| compound | symmetry | system | method | volume [Å³/atom] | lab value |
|---|---|---|---|---|---|
| ordered Mg0.25Zn0.75O | Pmm2 | - | rigid-ion Morse (force field) | 11.8 | - |
| AlTaO4 | Pbcn | -1% equibiaxial strain in (001) | PET-MAD-S 1.6 (machine-learned potential) | 9.9 | unstrained AlTaO4 (Pbcn): volume 10.06 Å³/atom (diffraction) |
| MnFe3 | R-3m | +1% equibiaxial strain in (11-20) | MEAM (force field) | 12.0 | - |
| YRh5 | P6/mmm | - | SevenNet-0 (machine-learned potential) | 17.2 | volume 16.38 Å³/atom (diffraction) |
| NaCoAsO4 | R-3 | - | PBE+U | 14.2 | - |
| Zr4TaC5 | I4/mmm | +1.6% strain applied along the [100] axis | SevenNet-0 (machine-learned potential) | 12.8 | - |
| Pd3Cu3Ge2 | R-3m | at 4 GPa | r²SCAN | 13.4 | - |
| TiWGe2Si2 | Amm2 | - | PBE | 14.8 | - |